* TaSnSe2S2, two-dimensional crystal: PBEsol computed band gap 0.0 eV
* RuIr (11-20) surface (R-3m), 8.1 Å thin film: PBEsol specific surface energy 3.4 J/m2
* hexagonal close-packed Pb (0001) surface, 11.7 Å thin film: LDA mean density of states in a window of roughly ±0.2 eV centred on EF 0.504 states/eV per atom
* Y3In3GaAlN8 (C222): revTPSS (remark: doubtful: it includes the strain energy of another functional's geometry) ΔH_mix relative to Y3In4AlN8 (C222) and Y3Ga4AlN8 (C222) 25.42 meV atom⁻¹
* Th2SeS5 (Pm): r2SCAN+rVV10 computed minimum direct band gap 2.180 eV
* C15 TiCo2, substitutional zirconium on the titanium site, 12.5% Zr doping: PBEsol mean density of states in a window of roughly ±0.4 eV centred on EF 1.372 states/eV per atom
* TlGaSSe, neutral thallium-on-gallium antisite in a sheet, 36-atom host supercell, chemical potentials taken from the elemental phases: PBE (remark: doubtful) formation enthalpy 0.1 eV
* Li2HfF6 (10-10) surface (P-31m), 4.3 Å thin film: PBEsol VBM depth below vacuum 8.7 eV
* cubic CsCdCl3 (Pm-3m): LDA G_Hill 18.80 GPa, modulus of elasticity (Hill average) 49.31 GPa, elastic stiffness coefficient c11 78.75 GPa, elastic stiffness coefficient c12 25.94 GPa, elastic stiffness coefficient c44 14.94 GPa, Poisson's ratio (Hill) 0.311
* Al5P2As2Sb (010) surface (Imm2), 4.0 Å thin film: PET-OMat-S (machine-learned potential) specific surface energy 0.6 J/m2
* InCu3O2 (100) surface (P2), 9.1 Å thin film: MACE-MPA-0+D3(BJ) (machine-learned potential) specific surface energy 0.7 J/m2
* MoSi2C3 (P3m1), neutral silicon-on-carbon antisite (next to 3 Mo and 1 Si), 24-atom host supercell, chemical potentials taken from the elemental phases: optB86b-vdW (remark: doubtful: it includes the strain energy of another functional's geometry) formation enthalpy 1.5 eV
* CoNiBr4 (C2/m): rev-vdW-DF2 max. atomic spin moment ms 2.377 Bohr magnetons
* NbWTe4 (Pmn21): PET-OMat-S (machine-learned potential) enthalpy of formation -0.3 eV per atom
* HfNbC2 (R-3m), (10-10) surface, 4.6 Å film: PBE work function 4.2 eV
* In4Te2SeS (Cm), sheet, 1 layer: r2SCAN+D3(BJ) mh* (harmonic average over directions) 0.228 m0
* TiMoN2 (P-6m2): PET-OMAD-S (machine-learned potential) incompressibility 296 GPa
* Ca3AsCl3 (Pm-3m), neutral vacancy on the chlorine sublattice, 28 atoms per supercell: r2SCAN+D3(BJ) total spin magnetic moment of the cell 1 Bohr magnetons, max. atomic spin moment ms 0.068 Bohr magnetons
* FeCoNi (P3m1): PET-OMat-S (machine-learned potential) G_Hill 57.13 GPa, modulus of elasticity (Hill average) 154.0 GPa, elastic stiffness coefficient c11 289.4 GPa, elastic stiffness coefficient c12 139.8 GPa, elastic stiffness coefficient c13 85.13 GPa, elastic stiffness coefficient c33 318.1 GPa [measured: FeCoNi (alloy, Fm-3m): shear modulus 65 GPa (isotropic average from single-crystal sound velocities); FeCoNi (Fm-3m): Young's modulus 162 GPa (polycrystal)]
* C54 TiGe2 (010) surface, 10.8 Å thin film: PET-OMAD-S (machine-learned potential) specific surface energy 1.6 J/m2
* R8 Ge (11-20) surface, 17.5-Å-thick slab passivated with hydrogen: PBE surface energy referenced to the bulk and molecular H2 0.481 J/m2
* ordered PtGe0.5Si0.5 (100) surface (Pmma), 9.8 Å thin film: r2SCAN (remark: doubtful: it includes the strain energy of another functional's geometry) specific surface energy 0.6 J/m2
* SnGeS2Se2 (Cm): PET-MAD-S 1.6+D3(BJ) (machine-learned potential) mean atomic volume 23 Å³/atom
* Y2C2IBr, substitutional selenium on the bromine site in a sheet, 1 of 4 replaced: PBE lattice constant a 3.878 Å, unit cell dimension b 7.144 Å, vertical distance between the top and bottom atoms 6.801 Å, ⟨d⟩ from the doped site to its 3 NNs 2.796 Å, relative change in area per atom 0.232 %
* Ge5Si (010) surface (Imm2), 18.2-Å-thick slab passivated with hydrogen: WC (remark: doubtful: it includes the strain energy of another functional's geometry) surface energy referenced to the bulk and molecular H2 0.258 J/m2
* ordered Sn0.25Si0.75 (11-20) surface (R3m), 6.1-Å-thick slab passivated with hydrogen: HSEsol VBM depth below vacuum 5.2 eV
* GaN, thin (110)-oriented layer, t ≈ 8 Å, outermost Ga atoms replaced with Al: WC computed band gap 1.5 eV
* ordered Ga0.2Al0.8N (R3m), substitutional tin on the gallium site, 1 of 4 replaced: r2SCAN (remark: doubtful: it includes the strain energy of another functional's geometry) substitutional energy 3.9 eV
* BiSbSeTe2 (C2/m), sheet, 1 layer: PBE0@PBE computed minimum direct band gap 2.049 eV
* Ga2SeS, sheet: HSE06@PBE computed band gap 3.1 eV
* LiAgTaNbO6 (C2): PBE (remark: doubtful: the cell and its end members may not have kept one structure) ΔH_mix relative to Li2TaNbO6 (C2) and Ag2TaNbO6 (C2) 24.83 meV atom⁻¹
* Ba2LaNbO6 (C2/m), (010) surface, 6.1 Å film: PBEsol VBM depth below vacuum 4.6 eV